DFT results

Formula, Space group, System, Method, Remark, Result, expt.
Cs2PbCdBr6, Pmm2, -, DFT-LDA, -, crystallographic density D_x 5.070 g cm⁻³; avg. NN distance r_NN 2.940 Å; lattice parameter a 5.613 Å; b lattice parameter 11.01 Å; cell length c 5.643 Å; mean bond length between the Cd site and its 3 nearest neighbours 2.650 Å, -
Ba3SrZr2O8, #38, -1.5% [001] uniaxial strain, r2SCAN meta-GGA, -, longest Ba–neighbour distance in the first coordination sphere 2.974 Å; average transverse strain 0.382 %, -
CaMg2As2, #164, -0.8% biaxial strain parallel to (0001), PBE+D4, doubtful: the cell isn't fully relaxed, volume 23.1 Å³ per atom, unstrained CaMg2As2 (P-3m1): volume = 23.26 Å³/atom (diffraction)
WCl6, Im-3m, "+1% biaxial strain in the (001) plane, other dimensions held", rev-vdW-DF2, -, energy difference ΔE with respect to the unstrained lattice 0.178 meV atom⁻¹; mean in-plane normal stress in the tension-positive convention 0.196 GPa, -
BaSrHf2O6, #123, "under biaxial strain of +1.6% in the (001) plane, other dimensions fixed", DFT (PBE), -, computed minimum direct band gap 3.803 eV, -
ZrTiNi2Si4, Pm, -, PET-OMat-S (machine-learned potential), -, bulk modulus B_0 149 GPa, -
TaMoN, #129, -1.5% biaxial strain parallel to (110), r2SCAN meta-GGA, -, electronic density of states near the Fermi level (within about 0.2 eV) 0.244 states/eV per atom; energy difference ΔE with respect to the unstrained lattice 12.74 meV atom⁻¹; mean in-plane normal stress in the tension-positive convention -11.06 GPa, -
Na2NiGe2O6, #43, -, r2SCAN meta-GGA, -, net spin moment 0.18 μB per atom, -
Li2PbSn, P4/mmm, "+3% uniaxial strain along [110], other dimensions held", DFT (PBE), doubtful, energy difference ΔE with respect to the unstrained lattice 3.358 meV atom⁻¹, -
WMoAl10, #149, +1.5% [1-100] uniaxial strain, DFT-LDA, -, volume 15.0 Å³ per atom, -
In3GaSb2As2, #115, -, PET-OMAD-S (machine-learned potential), -, shear modulus (VRH average) 23.18 GPa; Hill-averaged Young's modulus 59.98 GPa; C11 84.23 GPa; C12 22.68 GPa; C13 38.48 GPa; C33 68.73 GPa, -
AgSn, #187, lattice fixed to that of AgAl, DFT (PBE), -, electronic density of states near the Fermi level (within about 0.2 eV) 0.336 states/eV per atom; mean carrier speed at the Fermi energy 13.30 10⁵ m/s, -
In2SeS, #6, -2% [100] uniaxial strain, MACE-MPA-0+D3(BJ) (machine-learned potential), -, volume 28.3 Å³ per atom, -
bismuth antimonide, #160, +4.5% [0001] uniaxial strain, DFT (PBEsol), -, volume 34.6 Å³ per atom, -
HfCrN2, #187, -, DFT (PBEsol), -, formation enthalpy -0.99 eV atom⁻¹, -
PtPdF8, #5, +0.5% [100] uniaxial strain, PET-MAD-S 1.6 (machine-learned potential), -, "energy difference ΔE with respect to the unstrained lattice 0.037 meV atom⁻¹; uniaxial stress (+ tensile, − compressive) 0.188 GPa", -
CsIn4Se3, #123, -, PET-OMAD-S (machine-learned potential), -, C11 29.92 GPa; C12 28.34 GPa; C13 9.04 GPa; C33 13.39 GPa; C44 0.55 GPa, -
Cs2PbSnI6, #123, -, MACE-MPA-0 (machine-learned potential), -, lowest optical phonon frequency at Γ (imaginary shown as negative) -33.22 cm⁻¹, -
lanthanum scandate, #194, -, MACE-MPA-0 (machine-learned potential), -, volume 15.2 Å³ per atom, LaScO3 (Pnma): volume = 13.31 Å³/atom (diffraction)
SnGeTe2, -, sheet, rev-vdW-DF2, -, formation enthalpy -0.09 eV atom⁻¹, -
lithium calcium silicate, #121, -, PBE0@PBE, -, computed minimum direct band gap 8.484 eV, -
Hf2Sn2PtSe10, P3m1, -, SCAN, doubtful: it includes the strain energy of another functional's geometry, formation enthalpy -0.82 eV atom⁻¹, -
Ga3P2As, #44, -1.2% [001] uniaxial strain, DFT (PBE), -, lattice parameter a 3.963 Å; b lattice parameter 11.89 Å; cell length c 5.515 Å; crystallographic density D_x 4.424 g cm⁻³; avg. NN distance r_NN 2.394 Å; smallest first-neighbour distance of phosphorus 2.381 Å, -
TiMo, #65, +1% [010] uniaxial strain, EAM (force field), doubtful: it relaxed to a cell whose proportions differ from the given one's by over 8%, volume 16.6 Å³ per atom, -